Computed values

Calculations on tetragonal Ag1 Na1 O1 (I4/mmm, tetragonal) (initial space group I-4m2) with DFT (PBE) yield a calculated band-gap energy of 1.27 eV.
Experiment gives Al1 Ga1 O3 (alloy, R-3c) a band gap of 6.45 eV (film, XPS energy-loss onset). Calculations on rhombohedral Al1 Ga1 O3 (R3c, rhombohedral) with DFT (r2SCAN) yield a calculated band-gap energy of 4.67 eV.
With HSEsol, we obtain for orthorhombic Cd1 Mg2 O5 Zn2 (Imm2, orthorhombic) a calculated band-gap energy of 2.36 eV.
Calculations on orthorhombic Al1 Ga3 P4 (Amm2, orthorhombic) (pressure: 6 GPa) with DFT (PBEsol) yield a calculated band-gap energy of 1.33 eV.
Calculations on Co2Ni2Al3 (R-3m) (-1.2% biaxial strain in the (0001) plane) with DFT (PBE) yield a calculated band-gap energy of 0.00 eV.
With HSE06@PBE, we obtain for an ultrathin sheet of Mo1 Se2 a calculated band-gap energy of 2.06 eV.
Calculations on orthorhombic O3 Pd1 Sr2 (Immm, orthorhombic) (under uniaxial strain of -1% in the [001] direction) with HSE06@PBE yield a calculated band-gap energy of 2.00 eV.
With DFT-LDA, we obtain for monoclinic Hf1 Pt1 S2 Se2 (P2/m, monoclinic) (+3.38% [001]/[010] shear strain) a calculated band-gap energy of 0.24 eV.
Calculations on tetragonal Cd1 S2 Sn4 Te3 (I4mm, tetragonal) with DFT (PBEsol) yield a calculated band-gap energy of 0.00 eV.
With DFT (PBE), we obtain for trigonal S5 Se1 Zn6 (P3m1, trigonal) (-3% isotropic strain within the (0001) plane) a calculated band-gap energy of 1.58 eV.
With LDA (VWN), we obtain for FeCo2Pt (Pmm2) a calculated band-gap energy of 0.00 eV.
With DFT (PBEsol), we obtain for TaNbW2Si8 (Cmmm) (Cmmm order with 50% unlike pairs) a calculated band-gap energy of 0.00 eV.
With DFT (r2SCAN), we obtain for tetragonal O5 Sb1 Ta1 (I4mm, tetragonal) (pressure: 3 GPa) a calculated band-gap energy of 2.51 eV.
With DFT-LDA, we obtain for tetragonal Li1 O1 S1 Tl1 (P4/nmm, tetragonal) a calculated band-gap energy of 0.00 eV.
With hybrid DFT (HSE06), we obtain for monoclinic Al2 B1 N4 Y1 (Pm, monoclinic) a calculated band-gap energy of 3.13 eV.
As measured, SnSe2 (P-3m1) has a band gap of 1.03 eV (n-type). With r²SCAN+D3(BJ), we obtain for SnSe2 (Ibam) (+1.5% uniaxial strain along [100], other dimensions held) a calculated band-gap energy of 1.64 eV.